BLYP gives TiVO4 [Cmmm] (on the lattice of HfVO4) a magnetic moment per atom of 0.17 μ_B/atom.

PET-MAD-S 1.6 (machine-learned potential) predicts that orthorhombic W$_{2}$MoS$_{9}$ [Cmmm] has a minimum optical phonon frequency ω$_{min}$ at the Γ point (imaginary modes negative) of -120.6 1/cm.

LAK gives AuNiSe2 [Amm2] (at 6 GPa) (remark: doubtful: it relaxed to a cell whose proportions differ from the given one's by over 8%) a DOS within ~0.4 eV of E$_{F}$ of 0.686 states/eV per atom.

optB88-vdW predicts that cubic TiB [Fm$\bar{3}$m] (constrained to the TiC lattice) has a calculated band gap of 0.00 eV. When unstrained TiB (Pnma) is measured, the band gap is 0 eV (a metal, no gap).

GGA-PBE gives tetragonal ordered Ge$_{0.1}$Si$_{0.9}$ [I$\bar{4}$m2] (+1.6% strain applied along the [100] axis) an average electron effective mass of 0.28 mₑ.

GGA-PBE gives Dy4VFe3Sn7 [Pmm2] a lattice parameter a of 4.454 Å, a lattice parameter b of 4.515 Å and a unit cell dimension c of 16.92 Å.

rSCAN gives tetragonal TaSbO$_{5}$ [I4mm] (remark: doubtful: it includes the strain energy of another functional's geometry) a ΔH$_{f}$ of -2.11 eV atom⁻¹.

HSE06@PBE predicts that tetragonal Al$_{5}$GaN$_{6}$ [P4/mmm] has a calculated minimum direct band gap of 4.610 eV.

DFT-LDA gives tetragonal Ba$_{2}$F$_{2}$ClI [P4mm] (-1% strain applied along the [110] axis) a calculated band gap of 4.48 eV.

GGA-PBE gives rhombohedral Sb [R-3m] (-2% biaxial strain in the (0001) plane) (remark: without LO-TO splitting) an ω$_{max}$(Γ) of 147 1/cm. As measured, unstrained Sb (R-3m) has a highest zone-centre phonon of 155.8 cm⁻¹ (single crystal, 7 K, femtosecond pump-probe reflectivity).

r²SCAN predicts that monoclinic ZrPt$_{3}$S$_{4}$Se$_{4}$ [P2/m] (remark: doubtful: the gap is so narrow that the bands may be inverted) has a harmonic mean of the directional hole effective masses of 0.549 mₑ.

HSE06+D3(BJ)-ATM predicts that orthorhombic ordered Hf$_{0.5}$Zr$_{0.25}$Ti$_{0.25}$O$_{2}$ [C222] ((001)-plane biaxial strain: +3.6%) has a calculated band gap of 4.57 eV.

DFT-LDA gives WMoS2Se2 [Pm] (+3% biaxial strain in the (001) plane, other dimensions held) a harmonic mean of the directional hole effective masses of 0.723 mₑ.

GGA-PBEsol predicts that orthorhombic ordered Sn$_{0.25}$Ge$_{0.25}$Si$_{0.5}$S$_{2}$ [Imm2] has a ΔH$_{f}$ of -0.24 eV atom⁻¹.

Tersoff (force field) predicts that orthorhombic ordered Si$_{0.5}$Ge$_{0.5}$ [Pmma] ((100) plane strained biaxially by +2.4%, remaining dimensions unchanged) has an energy relative to the unstrained structure of 15.30 meV/atom and a ⟨σ$_{∥}$⟩ (tension positive) of 4.552 GPa.

DFT-LDA predicts that orthorhombic ordered Hf$_{0.5}$Ti$_{0.5}$VSi$_{2}$ [Pmm2] (at a pressure of 10 GPa) has a volume of 13.0 Å³ per atom.